{"formula": "Hf₃CN₂", "sg": "Fmmm", "xc": "PET-OMat-S (machine-learned potential)", "volume [Å³/atom]": 12}
{"formula": "InGa2P3", "sg": "Imm2", "xc": "MACE-MPA-0 (machine-learned potential)", "volume [Å³/atom]": 23}
{"formula": "NiPtSi", "sg": "F-43m", "xc": "GGA-PBE", "volume [Å³/atom]": 15}
{"formula": "2H-VTe2", "sg": "P63/mmc", "observed": "VTe2 (C2/m): volume 24.47 Å³/atom (diffraction)", "xc": "rev-vdW-DF2", "volume [Å³/atom]": 25}
{"formula": "Cs2RbInF6", "sg": "Fm-3m", "xc": "DFT-LDA", "volume [Å³/atom]": 20}
{"formula": "In₇NP₃As₃", "sg": "Imm2", "case": "-0.75% equibiaxial strain in (001)", "xc": "GFN1-xTB (tight binding)", "volume [Å³/atom]": 25}
{"formula": "Co₃IrGeSi₃", "sg": "R3", "case": "+1% [11-20] uniaxial strain", "xc": "GGA-PBEsol", "volume [Å³/atom]": 12}
{"formula": "GaAlAs2", "sg": "Cm", "case": "+1.5% uniaxial strain along [100]", "xc": "GFN1-xTB (tight binding)", "volume [Å³/atom]": 23}
{"formula": "CuZr", "sg": "Pm-3m", "case": "+0.75% equibiaxial strain in (001)", "xc": "CHGNet 0.3.0 (machine-learned potential)", "volume [Å³/atom]": 18}
{"formula": "calcium digermanide", "sg": "P6₃mc", "xc": "GGA-PBE", "volume [Å³/atom]": 24}
{"formula": "L10 FeNi", "sg": "P4/mmm", "case": "+1% [001] uniaxial strain", "observed": "unstrained FeNi (P4/mmm): volume 11.49 Å³/atom (diffraction)", "xc": "GGA-PBEsol", "volume [Å³/atom]": 11}
{"formula": "Fe₂TaTi", "sg": "Fm-3m", "xc": "GGA-PBEsol", "volume [Å³/atom]": 13}
{"formula": "MgZnO2", "sg": "P3m1", "case": "+0.75% biaxial strain in the (11-20) plane", "xc": "PET-MAD-S 1.6 (machine-learned potential)", "volume [Å³/atom]": 12}
{"formula": "SnGaCo₄Mn₂", "sg": "R-3m", "xc": "MACE-MPA-0 (machine-learned potential)", "volume [Å³/atom]": 13}
{"formula": "Mo₂WNbSe₈", "sg": "Pmm2", "case": "+3% equibiaxial strain in (010)", "xc": "rev-vdW-DF2", "volume [Å³/atom]": 22}
{"formula": "NiPdGeSi", "sg": "Pm", "case": "-1% [100] uniaxial strain", "xc": "r²SCAN", "volume [Å³/atom]": 14}
{"formula": "Ga3AlAs3Sb", "sg": "Cm", "xc": "PET-OMat-S (machine-learned potential)", "volume [Å³/atom]": 25}
{"formula": "PtRb₂C₂", "sg": "P-3m1", "observed": "volume 26.08 Å³/atom (diffraction)", "xc": "GGA-PBEsol", "volume [Å³/atom]": 26}
{"formula": "Mn2FeCo", "sg": "P4mm", "case": "-1.5% biaxial strain in the (110) plane", "xc": "MEAM (force field)", "volume [Å³/atom]": 12}
{"formula": "SnHf₃O₈", "sg": "P-43m", "xc": "SevenNet-l3i5 (machine-learned potential)", "volume [Å³/atom]": 11}
{"formula": "ordered Ge₀.₁₂₅Si₀.₈₇₅C", "sg": "R3m", "xc": "GFN1-xTB (tight binding)", "volume [Å³/atom]": 11}
{"formula": "tetragonal perovskite barium metatitanate", "observed": "volume 12.85 Å³/atom (diffraction)", "xc": "GGA-PBEsol", "volume [Å³/atom]": 13}
{"formula": "L12 scandium trialuminide", "xc": "CHGNet 0.3.0 (machine-learned potential)", "volume [Å³/atom]": 17}
{"formula": "PdNiSi2", "sg": "P21", "xc": "DFT-LDA", "volume [Å³/atom]": 12}